First-principles data

Calculations on Mg6BeB2 (space group P31m) with PBEsol yield a heat of formation of 0.07 eV per atom. Calculations on Mg6Ti3O5N4 (space group No. 164) with r²SCAN, for the best-conducting or the mean polarisation yield a ħω_p of the lowest plasmon (most conductive polarisation or polarisation average) of 1.73 eV. With r²SCAN+U, we obtain for LiNiCr(PO4)2 (space group No. 7) (remark: the magnetic order is undecided) a total magnetic moment per atom of 0.08 Bohr magnetons per atom. Calculations on Ge10Se3 (space group No. 204) (temperature: 300) with Boltzmann equation in r²SCAN+rVV10 yield a r²SCAN+rVV10 κ_l,avg at T = 300 K of 5 W m-1 K-1, a minimum over directions of the lattice thermal conductivity κ_l at 300 K from r2SCAN Boltzmann transport of 5.05 W m-1 K-1, a max-to-min anisotropy ratio of the phonon thermal conductivity at 300 K from r²SCAN BTE calculations of 1.00, a r2SCAN BTE mode-averaged phonon linewidth normalized by frequency at 300 K of 0.93 % and a fraction of the phonon thermal conductivity carried by interband tunneling at 300 K (r2SCAN BTE) of 3.27 %. Calculations on nickel(II) stannate (NiSnO3) (space group No. 148) (temperature: 300) with r²SCAN+rVV10 (remark: without scattering by spins) yield a LTC in the direction of easiest heat flow at 300 K from the phonon Boltzmann equation at the r2SCAN level of 15.60 W m-1 K-1, an isotropic average of the lattice thermal conductivity tensor at 300 K without isotopic disorder (phonon Boltzmann equation, r2SCAN meta-GGA) of 14.97 W m-1 K-1, a lattice contribution to the thermal conductivity along a at 300 K (Boltzmann transport, r2SCAN functional) of 14.15 W m-1 K-1, a lattice thermal conductivity along the b axis at 300 K (BTE, r2SCAN) of 14.15 W m-1 K-1 and a c-axis lattice thermal conductivity at 300 K from the Boltzmann transport equation with r2SCAN of 15.60 W m-1 K-1. Calculations on a (0001)-oriented surface of molybdenum(IV) selenide (MoSe2) (space group No. 187) with r²SCAN+rVV10 yield a surface energy σ of 0.19 J/m². With r2SCAN, we obtain for the (110) surface of Bi2MgO4 (space group P42/mbc) a surface energy σ of 0.40 J/m². Calculations on cadmium nitride (Cd3N2) (space group No. 206) (spin polarization neglected) with HSE06 yield a volume of 15.9 Å³ per atom. Calculations on LaCu3FeHfTi2O12 (space group No. 2) with r²SCAN+U yield a heat of formation of -2.51 eV per atom. With r2SCAN, we obtain for LS2 (Li2Si2O5) (space group No. 44) (temperature: 300) a LTC in the direction of easiest heat flow at 300 K from the phonon Boltzmann equation at the r2SCAN level of 80.63 W m-1 K-1, an isotropic average of the lattice thermal conductivity tensor at 300 K without isotopic disorder (phonon Boltzmann equation, r2SCAN meta-GGA) of 35.43 W m-1 K-1, a Γ_4ph/Γ_total of heat-carrying phonons at 300 K (r2SCAN, BTE) of 6.1 %, a thermal-conductivity-weighted median phonon mean free path at 300 K from r2SCAN BTE calculations of 50.4 nm, a lattice contribution to the thermal conductivity along a at 300 K (Boltzmann transport, r2SCAN functional) of 80.63 W m-1 K-1 and a lattice thermal conductivity along the b axis at 300 K (BTE, r2SCAN) of 13.66 W m-1 K-1. With r2SCAN, we obtain for K3CuO (space group Pm-3m) a bulk modulus K of 20 GPa. With r2SCAN, we obtain for a (11-20)-oriented surface of AlSi2C2N (space group No. 186) a surface energy σ of 2.75 J/m². With r2SCAN, we obtain for LaAuPb (space group No. 186) a total magnetic moment per atom of 0.00 Bohr magnetons per atom. Calculations on Ti4WSiB2 (space group No. 140) with r2SCAN yield a heat of formation of -0.72 eV per atom. Calculations on Mg2Cu2Be15 (space group No. 166) (spin-orbit: if heavy) with phonons alone in r²SCAN, at 300 K yield an intrinsic (phonon-limited) resistivity ρ at 300 K of 23.82 uOhm cm and an electron λ_mfp (300 K, r2SCAN, any SOC correction applied) of 6.4 nm. Experimentally, CeO2 (Fm-3m) has a shear modulus of 82.7 GPa (cubic fluorite, ceramic, ultrasonic shear sound speed and XRD density) and a Young's modulus of 200 GPa (ceramic, 297 K). Calculations on fluorite cerium(IV) oxide with r2SCAN yield a modulus of rigidity of 78 GPa and a Young modulus of 207 GPa. When AgInSe2 (chalcopyrite, I-42d) is measured, the electronic permittivity is 7.2. With r2SCAN, we obtain for AISe (AgInSe2) (space group No. 26) a high-frequency dielectric constant ε_∞ (r2SCAN) of 8.23. Calculations on Ti2TlC MAX phase with r2SCAN yield a heat of formation of -0.68 eV per atom. With r2SCAN, we obtain for Cs2Hg3SiTe6 (space group No. 15) a volumetric mass density of 5.71 g/cc, an energy relative to the most stable decomposition products of 11 meV/atom and a cohesive energy (E_coh) of 2.28 eV per atom. With HSE06, we obtain for half-Heusler LuPtSb (space group F-43m) a computed E_gap of 0.34 eV. With HSEsol, we obtain for Ba5Hf4S13 (space group No. 139) a high-frequency dielectric constant ε_∞ of 6.93, a wavenumber of the lowest optical phonon at the Γ point of 25 cm-1 and a highest Γ-point phonon frequency including LO–TO splitting of 430 cm-1. With r2SCAN, we obtain for a (310)-oriented surface of K3BaMg8Ga3F24 (space group No. 221) (remark: perhaps lowered by a distortion) a surface energy σ of 0.65 J/m². Calculations on Sn20Te9S30Cl20 (space group No. 1) (spin polarization neglected) with r²SCAN+rVV10 yield a heat of formation of -0.64 eV per atom. Calculations on Ta2W3Ge2Si8 (space group No. 5) with r²SCAN+rVV10 yield a bulk modulus K of 208 GPa. With PBEsol, we obtain for Sc2Ti2PN3 (space group P63/mmc) a heat of formation of -1.80 eV per atom. With r2SCAN, we obtain for RbLi2I2Br (space group No. 44) a modulus of rigidity of 5 GPa and a Young modulus of 14 GPa. With r²SCAN+U, we obtain for iron(III) arsenate (FeAsO4) (space group No. 65) a wavenumber of the lowest optical phonon at the Γ point of 135 cm-1. Calculations on Ra3ThHg4 (space group No. 123) with PBEsol yield a logarithmically averaged phonon energy ħω_log of 5.2 meV, a clean-limit London penetration depth of 64 nm, a clean-limit coherence length of 1529 nm and a λ⟨ω²⟩ of 19 meV². With r2SCAN, we obtain for Cr2Co4Ga7 (space group No. 166) a modulus of rigidity of 73 GPa and a Young modulus of 186 GPa. With r²SCAN+rVV10, we obtain for WMoS4 (space group No. 51) a bulk modulus K of 59 GPa. Calculations on thorium disilicide (ThSi2) (space group No. 141) with r²SCAN, for the best-conducting or the mean polarisation yield a ħω_p of the lowest plasmon (most conductive polarisation or polarisation average) of 15.59 eV. When MoTe2 (P63/mmc) is measured, the band gap is 1.0 eV (2H). With evGW0, we obtain for hexagonal molybdenum(IV) telluride a computed E_gap of 1.08 eV.